Computed values

* ScV4C5 (R-3m): PBEsol atomic volume 9.3 Å³ per atom
* MnP-type PtGe (Pnma, no. 62): r²SCAN atomic volume 16.4 Å³ per atom; vs lab value: volume = 16.14 Å³/atom (diffraction)
* Rb2CuInH4 (Amm2, no. 38): r²SCAN atomic volume 21.8 Å³ per atom
* WMo2Te2O15 (R3c, no. 161): r²SCAN atomic volume 12.2 Å³ per atom